| formula | symmetry | functional | remark | bulk modulus [GPa] | experiment |
|---|---|---|---|---|---|
| monoclinic Hf$_{2}$ZrIr$_{6}$Pt$_{3}$ | C2/m | SevenNet-0 (machine-learned potential) | - | 259 | - |
| cubic CdRuNiPb | F$\bar{4}$3m | PBEsol | - | 146 | - |
| trigonal MgLaCuP$_{2}$ | P3m1 | PBEsol | - | 83 | - |
| tetragonal CsKS | P4$_{2}$/mmc | SG4 | - | 16 | - |
| monoclinic Tl$_{2}$In$_{3}$P$_{3}$S$_{3}$ | Pm | PBEsol | - | 34 | - |
| trigonal AuSnSb | P3m1 | HSE06 | - | 52 | - |
| trigonal Cd$_{2}$Al$_{2}$Se$_{3}$Te$_{2}$ | P$\bar{3}$m1 | PET-OMAD-S+D3(BJ) (machine-learned potential) | - | 45 | - |
| rhombohedral Zn$_{3}$S$_{2}$Te | R3m | PBEsol | - | 65 | - |
| PdMnO2 | R-3m | PBEsol | doubtful | 197 | - |
| monoclinic Ti$_{3}$V$_{2}$CrN$_{6}$ | C2/m | PBEsol | - | 309 | - |
| monoclinic gallium(III) sulfide | Cc | r2SCAN | - | 38 | bulk modulus = 47 GPa (powder, high-pressure X-ray diffraction) |
| monoclinic SrSc$_{2}$Te$_{4}$ | P2/m | GAM | - | 29 | - |
| trigonal Ga$_{3}$Al$_{3}$As$_{2}$Sb$_{4}$ | P3m1 | PBEsol | - | 56 | - |
| tetragonal ZrTiSn | P4/nmm | PET-MAD-S 1.6 (machine-learned potential) | - | 104 | - |
| tetragonal LiBaInSb$_{2}$ | I$\bar{4}$m2 | PET-OMat-S (machine-learned potential) | - | 32 | - |
| orthorhombic CsRbAgSb | Ama2 | PBEsol | - | 16 | - |